Computed values

* TiNb2Mo3N6 [P3m1, trigonal]: WC electronic density of states near the Fermi level (within about 0.4 eV) 0.429 states/eV per atom
* ZnCd5Te6 [P31m]: PET-MAD-S 1.6 (machine-learned potential) volume per atom 34.0 Å³ per atom
* L10 NiPd [P4/mmm]: WC electronic density of states near the Fermi level (within about 0.2 eV) 1.690 states/eV per atom, Fermi-surface average of v_F 2.718 10⁵ m/s, electron spin polarization in an energy window around E_F -76.14 %, largest single-site spin moment (m_max) 0.798 μB
* Sr2ZrSnO6 [I4/m, tetragonal]: r²SCAN calculated energy band gap 4.80 eV
* GeV4O7 [P6_3, hexagonal]: PBE+U lattice parameter a 7.936 Å, c-axis lattice parameter 5.076 Å
* Cd2OTe [P3m1, trigonal], P = 4 GPa: GGA-PBE electronic density of states near the Fermi level (within about 0.2 eV) 0.249 states/eV per atom
* zirconium silicate (ZrSiO4) [F-43m, cubic], in the TiSiO4 lattice: r²SCAN calculated lowest direct bandgap 5.505 eV
* La2Ag3Cu3Al4 [Amm2, orthorhombic]: PET-OMAD-S (machine-learned potential) volume per atom 18.0 Å³ per atom
* PbAl2ZrO6 [R32]: rSCAN calculated energy band gap 2.52 eV
* NaCoO2 [Pmmn], -1% uniaxial strain along [001]: MACE-MPA-0+D3(BJ) (machine-learned potential) volume per atom 10.3 Å³ per atom
* 6H-GeC [P63mc], started as P63mc (form 2): revPBE (remark: doubtful: it includes the strain energy of another functional's geometry) enthalpy of formation 0.50 eV per atom
* antifluorite magnesium silicide: LDA modulus of rigidity (Hill average) 49.00 GPa, Young's modulus (Voigt–Reuss–Hill average) 115.2 GPa, elastic stiffness constant C11 124.3 GPa, elastic stiffness constant C12 26.66 GPa, elastic stiffness constant C44 49.13 GPa, Poisson's ratio (Hill) 0.176; vs measured: shear modulus 47.6 GPa (Voigt average from measured stiffnesses), Young's modulus 120 GPa (antifluorite), C11 121 GPa, C12 22 GPa (300 K), C44 46.4 GPa (300 K), Poisson's ratio 0.18
* BaSc2SnO6 [R32, rhombohedral]: MACE-MPA-0+D3(BJ) (machine-learned potential) (remark: without LO-TO splitting) highest-frequency Γ mode without LO–TO splitting 720 1/cm
* NbW2Al [Fm-3m]: GGA-PBE volume per atom 16.3 Å³ per atom
* MnFeCo2Ni4 [Pmm2, orthorhombic]: PET-OMat-S (machine-learned potential) minimum optical phonon frequency ω_min at the Γ point (imaginary modes negative) 147.9 1/cm
* MgCd2CoO4 [Cm, monoclinic]: r²SCAN net magnetic moment μ 0.00 μ_B/atom
* SnGe3Se4 [Pm, monoclinic]: SevenNet-l3i5 (machine-learned potential) (remark: doubtful: it includes the strain energy of another functional's geometry) enthalpy of formation -0.27 eV per atom
* SnGeSe4, sheet: GGA-PBE ionisation energy 5.81 eV
* ZnSn2GeO4 [Cm, monoclinic]: GGA-PBE electron effective mass m* 0.52 m_0
* RbMnVF6 [Imma, orthorhombic]: PBE+U volume per atom 17.2 Å³ per atom
* Ga3ScO6 [R32, rhombohedral]: MACE-MPA-0+D3(BJ) (machine-learned potential) modulus of rigidity (Hill average) 79.39 GPa, Young's modulus (Voigt–Reuss–Hill average) 209.5 GPa, Γ-point frequency of the computational cell's topmost phonon branch 666.9 1/cm, E_rel (reference: R3 ordering, 50% unlike pairs) -2.108 meV per atom, Poisson's ratio (Hill) 0.319, isotropic aggregate V_P 7.277 km/s
* Y2Sb4Te9, isolated sheet: RPBE electron affinity 3.87 eV
* Pb3HfZr2O9 [P3m1, trigonal]: r²SCAN+rVV10 (remark: doubtful: it includes the strain energy of another functional's geometry) enthalpy of formation -2.87 eV per atom
* SrMnCO2 [Pmmm, orthorhombic], uniaxial strain ε = -1% along [100]: r²SCAN net magnetic moment μ 0.00 μ_B/atom